Simulation summary

| Crystal | Symmetry | Case | Functional | Remark | Result | expt. |
|---|---|---|---|---|---|---|
| Fe3Co2Ni | P4/mmm | - | GGA-PBE | - | N(E) within ~0.2 eV of E<sub>F</sub> 1.079 states/eV per atom; spin polarisation near the Fermi level -71.46 %; G<sub>Hill</sub> 56.27 GPa; VRH-averaged elastic modulus E 153.2 GPa; c<sub>11</sub> 210.1 GPa; c<sub>12</sub> 178.7 GPa | - |
| alpha-cristobalite-like CO2 | P41212 | - | HSE | - | calculated minimum direct band gap 9.066 eV | - |
| CrGe<sub>2</sub>Se<sub>2</sub>S | Immm, No. 71 | - | GGA-PBEsol | - | volume per atom 19.5 Å3/atom | - |
| Pt2SSe2Te | Cm | neutral Te-on-Pt antisite (next to 1 S, 3 Se and 2 Te), 36-atom cell | GGA-PBEsol | - | N(E) within ~0.4 eV of E<sub>F</sub> 0.297 states/eV per atom | - |
| zinc-blende BP | F-43m | - | GW (G₀W₀@PBE) | - | calculated energy band gap 1.97 eV | band gap 2.0 eV (adamantine, 300 K) |
| ordered Si<sub>0.5</sub>Ge<sub>0.5</sub>C(100) surface | P-4m2, No. 115 | slab thickness 11.0 Å, H-passivated | PET-OMAD-S (machine-learned potential) | - | surface formation energy with respect to the bulk and H<sub>2</sub> molecules -0.239 J/m^2 | - |
| CdSnTe<sub>2</sub> | R-3m, No. 166 | - | LDA | - | volume per atom 28.0 Å3/atom | - |
| NiPdSi<sub>2</sub> | P2<sub>1</sub>/m, No. 11 | neutral nickel vacancy, 32-atom host supercell | r²SCAN | - | N(E) within ~0.4 eV of E<sub>F</sub> 0.297 states/eV per atom | - |
| quartz-type germanium(IV) oxide | - | - | GGA-PBEsol | - | lattice parameter a 4.988 angstrom; length of lattice vector c 5.693 angstrom | a = 4.987, c = 5.652 Å (alpha-quartz type, 300 K, diffraction) |
| delta-MoN | P63mc | neutral Mo vacancy (site 2 of 2), 32-atom cell, N-rich | LDA | doubtful: it includes the strain energy of another functional's geometry | E<sub>form</sub> -0.31 eV | - |
| BiSc<sub>2</sub>SbSe<sub>4</sub>Te<sub>2</sub> | P1, No. 1 | tellurium-site phosphorus (next to 2 Bi and 1 Sb), sublattice concentration 1/6 | r²SCAN | doubtful: it includes the strain energy of another functional's geometry | substitutional energy 0.89 eV | - |
| hcp Ir | P63/mmc | neutral Ir vacancy, 36-atom cell | GGA-PBEsol | - | average displacement of first-nearest-neighbor atoms away from the defect site -0.041 angstrom; maximum change in position of a host atom 0.052 angstrom | - |